{"compound": "Zr4HgC2Bi", "space_group": "P-6m2", "method": "SOGGA", "density of states within about 0.2 eV of the Fermi level [states/eV per atom]": 0.535}
{"compound": "IrPt2NiAl4", "space_group": "Cmmm, orthorhombic", "method": "WC", "density of states within about 0.2 eV of the Fermi level [states/eV per atom]": 0.348}
{"compound": "Ba4SO3", "space_group": "P-43m, cubic", "method": "MACE-MPA-0 (machine-learned potential)", "formation energy [eV/atom]": -2.34}
{"compound": "TiFeCoSi", "space_group": "P4222", "method": "DFT (r2SCAN)", "density of states within about 0.4 eV of the Fermi level [states/eV per atom]": 0.391, "spin polarisation near the Fermi level [%]": 71.75, "largest spin moment on one atom [μB]": 0.791}
{"compound": "TeSe3O8", "space_group": "Pm, monoclinic", "system": "uniaxial [010] strain of -1%", "method": "rev-vdW-DF2", "volume [Å³/atom]": 14.3}
{"compound": "Ag3AsO3", "space_group": "R3c", "method": "DFT (r2SCAN)", "density [g/cm³]": 7.467, "mean distance to the nearest neighbour [Å]": 1.978, "lattice constant a [Å]": 8.066, "lattice constant c [Å]": 10.57, "mean distance from the O site to its 4 nearest neighbours [Å]": 2.215}
{"compound": "BaMn2PBi", "space_group": "I4mm, tetragonal", "method": "DFT (r2SCAN)", "remark": "not the ground state", "density of states within about 0.2 eV of the Fermi level [states/eV per atom]": 0.524, "spin polarisation near the Fermi level [%]": -11.18, "largest spin moment on one atom [μB]": 2.462}
{"compound": "Pb3CdSe4", "space_group": "P4/mmm, tetragonal", "system": "uniaxial [110] strain of -4.5%", "method": "GFN1-xTB (tight binding)", "volume [Å³/atom]": 24.9}
{"compound": "Y2AlCo3", "space_group": "R-3m, rhombohedral", "method": "PET-OMat-S (machine-learned potential)", "volume [Å³/atom]": 16.0}
{"compound": "D022 TaAl3", "space_group": "I4/mmm", "method": "OFR2", "volume [Å³/atom]": 15.5, "expt.": "volume 15.75 Å³/atom (293 K, diffraction)"}
{"compound": "δ′-dititanium nitride", "system": "under biaxial strain of +0.75% in the (110) plane", "method": "PET-OMAD-S (machine-learned potential)", "energy relative to the unstrained cell [meV/atom]": 1.257, "mean in-plane stress, positive in tension [GPa]": 2.174}
{"compound": "CaGe4O4", "space_group": "I4_1/amd, tetragonal", "method": "DFT (r2SCAN)", "remark": "doubtful: two programs disagree under PBEsol", "formation energy [eV/atom]": -0.81}